Calculated properties

HfRh3B (hafnium rhodium boride) [Pm-3m, #221], in the LaRh3B lattice
functional: DFT (PBEsol)
polycrystalline longitudinal sound velocity: 4.760 km/s
transverse wave speed cT in a polycrystalline solid: 2.649 km/s
ΘD (elastic): 355.6 K

face-centered cubic Ir
functional: GFN1-xTB (tight binding)
polycrystalline longitudinal sound velocity: 4.122 km/s
transverse wave speed cT in a polycrystalline solid: 2.277 km/s
ΘD (elastic): 304.6 K
lab value: longitudinal speed of sound 5380 m/s (fcc, 293 K), transverse speed of sound 3.145 km/s (298 K, quasi-isotropic), Debye temperature 420 K (low-temperature value)

CoCu5 intermetallic [P2/m, #10]
functional: DFT (PBEsol)
polycrystalline longitudinal sound velocity: 5.378 km/s
transverse wave speed cT in a polycrystalline solid: 2.718 km/s
ΘD (elastic): 406.2 K

VAg3 intermetallic [Pm-3m, #221]
functional: PET-OMat-S (machine-learned potential)
polycrystalline longitudinal sound velocity: 3.786 km/s
transverse wave speed cT in a polycrystalline solid: 1.607 km/s
ΘD (elastic): 207.9 K

RhNi7 intermetallic [Fm-3m, #225]
functional: DFT (PBEsol)
polycrystalline longitudinal sound velocity: 6.187 km/s
transverse wave speed cT in a polycrystalline solid: 3.333 km/s
ΘD (elastic): 499.8 K

B2 CuTi [Pm-3m]
functional: SevenNet-l3i5 (machine-learned potential)
polycrystalline longitudinal sound velocity: 5.240 km/s
transverse wave speed cT in a polycrystalline solid: 2.260 km/s
ΘD (elastic): 311.1 K
lab value: Cu0.5Ti0.5 (alloy, amorphous): Debye temperature 326 K (calorimetric, melt-spun ribbon, from low-temperature T^3 term, pulse calorimetry)

9R Li [R-3m]
functional: DFT-LDA
polycrystalline longitudinal sound velocity: 6.448 km/s
transverse wave speed cT in a polycrystalline solid: 3.424 km/s
ΘD (elastic): 428.4 K
lab value: Li (Im-3m): transverse speed of sound 2.8 km/s, Debye temperature 344 K (low-temperature value); Li (bcc, Im-3m): longitudinal speed of sound 6030 m/s (293 K)

CaY2O4 (calcium yttrium oxide) [Fd-3m, #227], in the CaLa2O4 lattice
functional: MACE-MPA-0+D3(BJ) (machine-learned potential)
polycrystalline longitudinal sound velocity: 5.416 km/s
transverse wave speed cT in a polycrystalline solid: 3.320 km/s
ΘD (elastic): 412.4 K

MgVRh2 intermetallic [Fm-3m, #225]
functional: PET-OMat-S (machine-learned potential)
polycrystalline longitudinal sound velocity: 5.428 km/s
transverse wave speed cT in a polycrystalline solid: 2.461 km/s
ΘD (elastic): 340.4 K

Ti [Fm-3m, #225]
functional: EAM (force field)
polycrystalline longitudinal sound velocity: 5.698 km/s
transverse wave speed cT in a polycrystalline solid: 2.771 km/s
ΘD (elastic): 354.1 K
lab value: Ti (P63/mmc): longitudinal speed of sound 6100 m/s (typical value), transverse speed of sound 3.125 km/s (polycrystal, 295 K); Ti (phase not stated): Debye temperature 420 K (mostly from low-temperature calorimetry)

SrIn5O8 (strontium indium oxide) [F-43m, #216]
functional: MACE-MPA-0 (machine-learned potential)
polycrystalline longitudinal sound velocity: 5.063 km/s
transverse wave speed cT in a polycrystalline solid: 2.326 km/s
ΘD (elastic): 314.0 K

Pd3Cd [Pm-3m], on the lattice of Pd3In
functional: PET-MAD-S 1.6 (machine-learned potential)
polycrystalline longitudinal sound velocity: 3.994 km/s
transverse wave speed cT in a polycrystalline solid: 1.722 km/s
ΘD (elastic): 230.0 K